Task: estimate the DFT (r2SCAN) result for Ge$_3$Si$_3$N$_8$ in P-6.
Answer: calculated band gap E$_g$ 3.74 eV

Q: What does PBE0 give for Mg4ZnCdO6 in Pm?
A: The calculated band gap E$_g$ is 4.86 eV.

Task: estimate the HSE06@PBE result for GaAl$_2$BN$_4$ in Pm.
Answer: calculated band gap E$_g$ 4.50 eV

Q: What does optB86b-vdW give for HfPtS$_4$ in P2/m?
A: The calculated band gap E$_g$ is 0.65 eV.

Q: What does HSE06@PBE give for Ge2Ga2O5 in P-3m1?
A: The calculated band gap E$_g$ is 1.36 eV.

Task: estimate the hybrid DFT (HSE06) result for ZnCdSn2O4 in Amm2.
Answer: calculated band gap E$_g$ 0.62 eV

Task: estimate the DFT (PBEsol) result for CoNi in P2/m.
Answer: calculated band gap E$_g$ 0.00 eV

Q: What does LDA (VWN) give for LiAg$_3$ in P6$_3$/mmc?
A: The calculated band gap E$_g$ is 0.00 eV.

Q: What does hybrid DFT (HSE06) give for a nanosheet of copper(I) bromide?
A: The calculated band gap E$_g$ is 3.24 eV.

Task: estimate the PW91 result for double perovskite strontium zinc tungstate in P2$_1$/c ((001)-plane biaxial strain: +1.5%).
Answer: calculated band gap E$_g$ 3.11 eV

Task: estimate the DFT (PBEsol) result for orthorhombic CsPbBr3 in Pnma.
Answer: calculated band gap E$_g$ 2.75 eV

Task: estimate the DFT (PBE) result for SmFe2Sb2 in #139.
Answer: calculated band gap E$_g$ 0.00 eV

Q: What does DFT (PBEsol) give for Sn4GeSi7 in Pm?
A: The calculated band gap E$_g$ is 0.18 eV.

Task: estimate the DFT (PBEsol) result for lead zirconate in Amm2 ((010)-plane biaxial strain: +1.6%).
Answer: calculated band gap E$_g$ 2.63 eV

Task: estimate the HSE06@PBE result for MgZn$_2$S$_3$ in Pmm2.
Answer: calculated band gap E$_g$ 3.43 eV

Task: estimate the BLYP result for In$_3$PAs$_2$ in Imm2.
Answer: calculated band gap E$_g$ 0.00 eV
In the lab, In3PAs2 (alloy, F-43m) shows a band gap of 0.7 eV (0 K, transmission edge and photoluminescence).